| Crystal | Symmetry | System | Functional | Remark | Result | measured |
|---|---|---|---|---|---|---|
| trigonal CdIBr | P3m1, #156 | - | rev-vdW-DF2 | - | cell volume per atom 32.5 Å^3/atom | - |
| orthorhombic CsPb2Br5 | Cmmm, #65 | - | HSE06+D3 | - | cell volume per atom 37.7 Å^3/atom | - |
| rhombohedral ZrSnO3 | R-3, #148 | - | r²SCAN | - | average electron effective mass 1.35 m0 | - |
| SeO2 | Ama2 | - | r²SCAN+rVV10 | - | net magnetization 0.00 Bohr magnetons per atom | - |
| orthorhombic Li2PdH3 | Immm, #71 | - | r²SCAN | - | cell volume per atom 9.1 Å^3/atom | - |
| LiTh2AlSi2 | Imm2 | - | r²SCAN | - | net magnetization 0.00 Bohr magnetons per atom | - |
| trigonal RuIr3B | P3m1, #156 | - | r²SCAN, from the Fermi surface | - | average Drude plasma frequency 6.92 eV | - |
| tetragonal LuBiSe | P4/nmm, #129 | - | r²SCAN+rVV10 | - | formation energy per atom -1.21 eV/atom | - |
| tetragonal Pt2Cu2Zn | I4/mmm, #139 | - | r²SCAN | - | cell volume per atom 13.3 Å^3/atom | - |
| monoclinic CsRbSnO3 | C2/c, #15 | - | r²SCAN | - | formation energy per atom -1.75 eV/atom | - |
| monoclinic MgBeBr4 | C2/m, #12 | - | r²SCAN+rVV10 | without LO-TO splitting | top zone-centre optical mode 536 cm^-1 | - |
| Hg2Sb4O5Br4 | P21/c | - | r²SCAN with independent particles and HSE06's gap, at 589 nm | - | double refraction at 589 nm (if that is longer than the direct-gap wavelength) 0.270; index of refraction at λ = 589 nm (if hν is below the direct bandgap) 2.25 | - |
| InTe | C2/m | - | r²SCAN+rVV10 | - | theoretical density 5.78 g/cm3; formation energy ΔEcp relative to the most competing phases 46 meV/atom; cohesive energy (E_coh) 2.97 eV/atom | InTe (tetragonal, I4/mcm): density = 6.29 g/cm³ |
| KHg4 | I4/mmm | - | GGA-PBE | - | cell volume per atom 33.4 Å^3/atom | - |
| tetragonal ThAsH | P4/nmm, #129 | - | GGA-PBE | - | cell volume per atom 18.4 Å^3/atom | - |
| orthorhombic KInGeTe4 | I222, #23 | - | r²SCAN+rVV10 | - | theoretical density 4.76 g/cm3; formation energy ΔEcp relative to the most competing phases 16 meV/atom; cohesive energy (E_coh) 3.03 eV/atom | - |
| rutile TiO2 | P42/mnm, #136 | gap: HSE06, wavelength: 589, thickness: 500 | r²SCAN+rVV10 with independent particles and HSE06's gap, at 589 nm | - | index of refraction at λ = 589 nm (if hν is below the direct bandgap) 2.57; double refraction at 589 nm (if that is longer than the direct-gap wavelength) 0.193 | - |
| monoclinic DyCl3 | C2/m, #12 | - | r²SCAN+rVV10 | - | formation energy per atom -2.68 eV/atom | formation enthalpy = -239 kcal/mol (298 K) |
| triclinic Zr2Te4O11Br2 | P-1, #2 | - | DD-r²SCANH with spin-orbit coupling | - | energy by which the lowest direct gap exceeds the band gap with the DD-r2SCANH functional 0.12 eV | - |
| tetragonal Hf2Ni2AlSb | P-4m2, #115 | - | r²SCAN | - | formation energy per atom -0.65 eV/atom | - |
| triclinic HgNbO3 | P-1, #2 | - | r²SCAN+D4 | - | formation energy per atom -2.15 eV/atom | - |
| FeP4 | C2/c | - | r²SCAN | - | net magnetization 0.00 Bohr magnetons per atom | - |
| rhombohedral ScO(OH) | R3m, #160 | - | r²SCAN+rVV10 | - | theoretical direct band gap 5.55 eV | - |
| Zr2NbMoCl2 | P4mm | - | vdW-DF3-opt2 | - | formation energy per atom -0.79 eV/atom | - |
| rhombohedral Y2GeI2 | R-3m, #166 | - | r²SCAN+rVV10 | - | formation energy per atom -1.45 eV/atom | - |
| K4BeP2 | R-3m | - | DD-r²SCANH | - | energy by which the lowest direct gap exceeds the band gap with the DD-r2SCANH functional 0.04 eV | - |
| monoclinic KNa2BP2 | C2/m, #12 | - | r²SCANh | - | theoretical Eg 2.60 eV | - |
| HgGaBSe4 | I-4 | - | GW (G₀W₀@r²SCAN) | - | theoretical Eg 2.18 eV | - |
| monoclinic CaGeSiO5 | C2/c, #15 | - | HSE | - | theoretical Eg 5.72 eV | - |
| orthorhombic CsAgCl2 | - | - | HSE06+D3 | - | cell volume per atom 28.7 Å^3/atom | volume = 29.84 Å³/atom (diffraction) |
| triclinic Y2Zr3O9 | P-1, #2 | - | r²SCAN | - | theoretical direct band gap 4.44 eV | - |
| K3TlF4 | I4/mmm | - | derived from a calculation of effective masses (r²SCAN on HSE06's structure, without spin-orbit coupling) | - | heavier-to-lighter carrier mean effective mass ratio (r2SCAN) 1.14 | - |